According to TASK, ordered Mg0.5Hg0.25Zn0.25S (Cm) (at the lattice parameters of Cd2HgZnS4) has a calculated bandgap of 2.45 eV.

According to HSE06, Sc4AuAg2Cd (R-3m) (+3% strain applied along the [0001] axis) has a calculated bandgap of 0.00 eV.

At the QSGW level, Cl (P21/c) shows a calculated bandgap of 6.38 eV.

According to HSE06, ordered Mg0.2Cd0.8Te (R3m) has a calculated bandgap of 1.73 eV.

At the HSE06+D3(BJ) level, ZrTe5 (zirconium pentatelluride) (Cmcm) (-3% equibiaxial strain in (001), other strain components zero) shows a calculated bandgap of 0.00 eV. Experimentally, unstrained ZrTe5 (orthorhombic Cmcm) has a band gap of 0.01 eV (single crystal, 2 K, magneto-optical transmission).

At the optB88-vdW level, BaAg2As2 (I4/mmm) (-0.8% strain applied along the [001] axis) shows a calculated bandgap of 0.00 eV.

At the WC level, Ag2CuIn2 (C2/m) (biaxially strained by +3% in the (010) plane) shows a calculated bandgap of 0.00 eV.

At the PBEsol level, LaAu4Al3 (P4/mmm) (at the lattice parameters of LaAu4Ga3) shows a calculated bandgap of 0.00 eV.

At the r2SCAN+rVV10 level, Mn2GeCl6 (C2/m) (at the lattice parameters of Mn2GeBr6) shows a calculated bandgap of 3.33 eV.

At the HSE06 level, PbGe3Te4 (Cm) shows a calculated bandgap of 0.88 eV.

At the r2SCAN+D4 level, C6H14N2O10 (P-1) shows a calculated bandgap of 2.93 eV.

According to HSE06, YGe2 (I4_1/amd) has a calculated bandgap of 0.00 eV. In experiments on YGe2 (I41/amd), the band gap is 0 eV (Cc (tetragonal), a metal, no gap).

At the GLLB-SC level, Sr4CaSnS6 (C2/m) shows a calculated bandgap of 3.89 eV.

According to PBEsol, CrPd4Au3 (I4/mmm) (magnetic moments reversed on every other (110) plane) has a calculated bandgap of 0.00 eV.

At the r2SCAN level, In2AlPAs2 (P3m1) (under an applied pressure of 3 GPa) shows a calculated bandgap of 1.11 eV.

At the r2SCAN+D3(BJ) level, Bi4As2Se3 (P-3m1) (+0.75% strain applied along the [1-100] axis) shows a calculated bandgap of 0.49 eV.

At the r2SCAN+D3(BJ) level, COS (carbon oxysulfide) (R3m) (under an applied pressure of 0.5 GPa) shows a calculated bandgap of 4.98 eV.

At the HSE06 level, Sr2Rh2GeSi (P4mm) (-1% biaxial strain in the (001) plane) shows a calculated bandgap of 0.00 eV.

According to PBEsol, GaAl5P4As2 (Cm) (biaxially strained by +2% in the (001) plane) has a calculated bandgap of 1.29 eV.

At the HSE06 level, Mg3GeS2Se2 (Cmmm) shows a calculated bandgap of 1.83 eV.

According to PBEsol, YRu2Cd3 (P6/mmm) has a calculated bandgap of 0.00 eV.

At the HISS level, MoPt2Cd (P4/mmm) shows a calculated bandgap of 0.00 eV.

According to rMS-RPBEl, Pt3SSe3Te2 (Cm) (biaxially strained by +1% in the (001) plane) has a calculated bandgap of 0.00 eV.

At the r2SCAN level, SrCr4Se8 (R-3m) (non-spin-polarized) shows a calculated bandgap of 0.00 eV.

At the PBEsol level, CoNi3Pd4 (R3m) shows a calculated bandgap of 0.00 eV.

At the PBEsol level, W2Mo2CrN5 (P3m1) (under an applied pressure of 5 GPa) shows a calculated bandgap of 0.00 eV.

According to HSE06, ordered Mg0.25Cd0.75S0.75Se0.25 (Pmmm) (biaxially strained by +1.5% in the (100) plane) has a calculated bandgap of 0.71 eV.

According to LMBJ, C28H12F4N4O2S2 (P-1) (at 4 GPa) has a calculated bandgap of 0.61 eV.

According to PBEsol, Cs4RbCuSb2 (R-3m) (+1% strain applied along the [1-100] axis) has a calculated bandgap of 0.67 eV.

At the HSE06 level, paramontroseite VO2 (Pnma) (-2.4% biaxial strain in the (010) plane) (remark: doubtful) shows a calculated bandgap of 0.76 eV. In experiments on unstrained VO2 (monoclinic), the band gap is 0.7 eV (semiconducting phase below 67 C).

According to rVV10, C12H14Cl2P2O8 (P-1) has a calculated bandgap of 3.00 eV.

According to HSE03, Ba3Mg3In2Ga (P-62m) (biaxially strained by +1% in the (11-20) plane) has a calculated bandgap of 0.00 eV.